Simulation summary

formula, symmetry, system, expt., theory, remark, result
WPI, P-6m2, -, -, DFT (LDA), doubtful: it includes the strain energy of another functional's geometry, ΔEf 0.14 eV atom⁻¹
beta-silicon nitride, -, (10-10) in-plane biaxial strain of +0.5%, "unstrained Si3N4 (c (cubic), Fd-3m): band gap 4.8 eV", PBE0@PBE, -, calculated lowest direct band-gap energy E_dir 6.634 eV
YAl2, Fd-3m, +1% biaxial strain in the (001) plane, -, PET-OMAD-S (machine-learned potential), -, E_strain 2.060 meV per atom; average of the two in-plane principal stresses (tension taken as positive) 1.662 GPa
PbTh, Pm-3m, -, "PbTh (tetragonal, related to α-ThSi2, I41/amd): density 12.51 g/cm³ (X-ray density, X-ray powder diffraction)", DFT-r2SCAN, -, density 11.99 g cm⁻³; mean nearest-neighbour distance 3.406 Å; a-axis lattice constant 3.933 Å; shortest interatomic distance involving Pb 3.406 Å
Co2Si (dicobalt silicide), Fm-3m, -, "Co2Si (α (orthorhombic), Pnma): density 7.42 g/cm³", DFT-PBE, -, "density 6.614 g cm⁻³; mean nearest-neighbour distance 2.283 Å; a-axis lattice constant 5.273 Å; ⟨dNN⟩ (Co site, 4-fold coordination) 2.283 Å"
CoIrRuNb, Pmmm, -, -, DFT-PBE, -, average DOS within approximately ±0.2 eV of the Fermi level 0.797 states/eV per atom; avg. Fermi velocity vF 4.200 10⁵ m/s
NiSe (nickel selenide), P4/nmm, -, NiSe (P63/mmc): volume 15.51 Å³/atom (diffraction), rev-vdW-DF2, -, mean atomic volume 17.2 Å³ per atom
ZrSi2Ge3, I-4m2, -, -, SevenNet-l3i5 (machine-learned potential), -, mean atomic volume 23.5 Å³ per atom
sinoite (disilicon dinitride oxide), -, "ε_[100] = +1%, uniaxial", -, SCAN, -, calculated bandgap energy 5.29 eV
Al4GaInN6, Cm, "ε_[010] = -2.25%, uniaxial", -, DFT-PBEsol, -, effective mass of electrons 0.25 m0
Mo3CrO12, Pm, -, -, DFT-HSE06, -, calculated lowest direct band-gap energy E_dir 2.607 eV
trigonal tellurium, P3121, "+1.5% biaxial strain parallel to (10-10), zero out-of-plane strain", -, SevenNet-0+D3(BJ) (machine-learned potential), doubtful, lowest Γ-point phonon frequency excluding acoustic modes (imaginary reported as negative) 21.24 cm⁻¹